With GGA-PBEsol, we obtain for SrGa2O4 (strontium gallate) (P2_1, No. 4) a lowest optical phonon at the zone centre (negative if imaginary) of 64.48 cm⁻¹, a mean electronic relative permittivity of 3.451 and a long-wavelength refractive index (mean over directions) of 1.858.
With HSE, we obtain for LaAuPd2 (R3m) a formation energy of -0.75 eV/atom.
Calculations on CsRhS2 (R-3m, No. 166) with r²SCAN yield a calculated smallest direct gap of 1.486 eV.
Calculations on r-boron nitride with rev-vdW-DF2 yield a lowest optical phonon at the zone centre (negative if imaginary) of 741.0 cm⁻¹, a mean lattice thermal conductivity at 300 K of 241.2 W/(m K) and a mean lattice thermal conductivity at 300 K with a single isotope of each element of 292.0 W/(m K). Experimentally, BN (cubic, F-43m) has a thermal conductivity of 760 W/(m K) (300 K).
Calculations on Ti3MoSi2 (Fmm2, No. 42) with MACE-MPA-0 (machine-learned potential) yield a lowest optical phonon at the zone centre (negative if imaginary) of 104.6 cm⁻¹.
Calculations on WTaNb2C2 (P3m1, No. 156) with r²SCAN yield a volume of 13.6 Å³/atom.
With PET-MAD-S 1.6 (machine-learned potential), we obtain for CaZrCl6 (Fm-3m, No. 225) a formation energy of -2.29 eV/atom.
With LDA, we obtain for Hf2CrN3 (Immm) a magnetic moment of 0.35 μB/atom.
Calculations on HfZr4S3Se7 (P3m1) (+3% uniaxial strain along [11-20]) with rVV10 yield a volume of 25.5 Å³/atom.
With GGA-PBEsol, we obtain for Zn2Cd3Te5 (I-4m2) (remark: without LO-TO splitting) a highest zone-center phonon of 183 cm-1.
Calculations on ZrO2 (C2/m) with GGA-PBEsol yield a calculated smallest direct gap of 4.639 eV. When ZrO2 (monoclinic, P21/c) is measured, the smallest direct gap is 5.3 eV (electron energy loss spectroscopy).
Calculations on Li3Zr3Pd2PtGa3 (Imm2) with GGA-PBEsol (remark: doubtful) yield a static dielectric constant of 26.4.